Simulation summary

crystal; symmetry; case; experimental value; theory; result
rhombohedral Sc2InGa2N5; R3m; P = 1.5 GPa; -; r2SCAN; "a 3.136 Å; unit-cell edge length c 38.13 Å; ρ 6.353 g/cm³; mean nearest-neighbour distance 2.195 Å"
NbPtS4; P2/m; -; -; r2SCAN+D3(BJ); "a 5.617 Å; unit-cell parameter b 3.512 Å; unit-cell edge length c 6.002 Å; ρ 5.838 g/cm³; mean nearest-neighbour distance 2.421 Å; β (conventional cell) 90.55 deg"
Zr6CN4O; C2; -3% biaxial strain in the (001) plane; -; r2SCAN; "a 5.473 Å; unit-cell parameter b 9.498 Å; unit-cell edge length c 5.752 Å; ρ 7.391 g/cm³; mean nearest-neighbour distance 2.234 Å; shortest C–X distance (X in the first shell) 2.214 Å"
hexagonal CeAuGe; P63mc; -; a = 4.457, c = 7.91 Å (polycrystal, powder X-ray diffraction); PBEsol; "a 4.401 Å; unit-cell edge length c 7.780 Å; ρ 10.43 g/cm³; mean nearest-neighbour distance 2.739 Å; shortest Au–X distance (X in the first shell) 2.565 Å; d_max from Au to its first coordination shell 2.565 Å"
rhombohedral Cd2Ga2O5; R3m; -; -; r2SCAN; "a 3.287 Å; unit-cell edge length c 36.52 Å; ρ 6.478 g/cm³; mean nearest-neighbour distance 2.038 Å; shortest O–X distance (X in the first shell) 1.898 Å; d_max from O to its first coordination shell 2.208 Å"
PbCdZnSe3; P3m1; -; -; HSE06; "a 4.243 Å; unit-cell edge length c 11.54 Å; ρ 5.740 g/cm³; mean nearest-neighbour distance 2.629 Å"
trigonal Nb3TeI7; P3m1; uniaxial strain ∥ [11-20]: +0.8%; -; r2SCAN+D3(BJ); "a 7.671 Å; unit-cell edge length c 6.937 Å; ρ 6.052 g/cm³; mean nearest-neighbour distance 2.808 Å; shortest Nb–X distance (X in the first shell) 2.706 Å; d_max from Nb to its first coordination shell 3.069 Å"
Al5N3PAs; R3m; at 5 GPa; -; r2SCAN; "a 3.330 Å; unit-cell edge length c 42.69 Å; ρ 3.436 g/cm³; mean nearest-neighbour distance 2.005 Å; shortest P–X distance (X in the first shell) 2.209 Å; d_max from P to its first coordination shell 2.267 Å"
coesite (silica); -; (010) in-plane biaxial strain of -1.6%; "SiO2 (coesite, C2/c): a = 7.143, c = 12.36 Å (296 K, monoclinic setting with gamma = 120 deg, X-ray diffraction, on the paper's own axes); unstrained SiO2 (α tridymite, C2/c): density 2270 kg/m³"; HSE06; "a 7.077 Å; unit-cell parameter b 12.52 Å; unit-cell edge length c 7.064 Å; ρ 2.943 g/cm³; mean nearest-neighbour distance 1.605 Å; shortest Si–X distance (X in the first shell) 1.597 Å"
trigonal MoRuIrO6; P-3m1; -; -; r2SCAN; "a 3.489 Å; unit-cell edge length c 16.64 Å; ρ 9.188 g/cm³; mean nearest-neighbour distance 2.086 Å; shortest Ru–X distance (X in the first shell) 2.065 Å; d_max from Ru to its first coordination shell 2.129 Å"
monoclinic HfTi3O8; Cm; (100) in-plane biaxial strain of +1%; -; r2SCAN; "a 10.43 Å; unit-cell parameter b 3.884 Å; unit-cell edge length c 7.733 Å; ρ 5.130 g/cm³; mean nearest-neighbour distance 1.946 Å; shortest Hf–X distance (X in the first shell) 2.004 Å"
orthorhombic HfZr2Rh3; Immm; (001) in-plane biaxial strain of -1.5%; -; r2SCAN; "a 3.203 Å; unit-cell parameter b 4.307 Å; unit-cell edge length c 15.28 Å; ρ 10.55 g/cm³; mean nearest-neighbour distance 2.707 Å; lattice strain Δd/d0 of the (001) planes 1.479 %"